Simulation summary

- CaGaGeH in P3m1: GGA-PBE volume 18 Å³ per atom [experiment: volume 17.90 Å³/atom (diffraction)]
- antifluorite Li2S in Fm-3m: revPBE volume 16 Å³ per atom [experiment: volume 15.62 Å³/atom (diffraction)]
- rock-salt CaS in Fm-3m, -1.6% biaxial strain in the (111) plane: PET-OMat-S (machine-learned potential) volume 23 Å³ per atom [experiment: unstrained CaS (Fm-3m): volume 23.03 Å³/atom (diffraction)]
- TaIr₂Al in P4/mmm: r²SCAN volume 15 Å³ per atom
- wurtzite boron phosphide: MS2 volume 12 Å³ per atom [experiment: BP (F-43m): volume 11.68 Å³/atom (diffraction)]
- YNiSb in F4̄3m, under biaxial strain of +1.2% in the (001) plane: PET-OMAD-S (machine-learned potential) volume 21 Å³ per atom [experiment: unstrained YNiSb (F-43m): volume 20.96 Å³/atom (diffraction)]
- zinc-blende SnGe: DFT-LDA volume 27 Å³ per atom
- Cu₂InGaO₄ in R3̄m: PET-OMat-S+D3(BJ) (machine-learned potential) volume 12 Å³ per atom
- ZrTaC₂ in P4/mmm: r²SCAN volume 12 Å³ per atom
- B2 IrAl in Pm-3m, at 5 GPa: GGA-PBE volume 13 Å³ per atom
- InAlN2 in R-3m: DFT-LDA volume 10 Å³ per atom
- Al3PSb2 in P3m1: PET-OMAD-S (machine-learned potential) volume 26 Å³ per atom
- CuInSe₂ (copper indium diselenide) in R3̄m: GGA-PBE volume 28 Å³ per atom [experiment: CuInSe2 (I-42d): volume 24.26 Å³/atom (diffraction)]
- CaHg in R3̄m: DFT-LDA volume 25 Å³ per atom
- HfSiC₂ in R3m, under biaxial strain of +1% in the (0001) plane: GGA-PBEsol volume 13 Å³ per atom
- defect chalcopyrite mercury gallium selenide in I4̄: DFT-LDA volume 24 Å³ per atom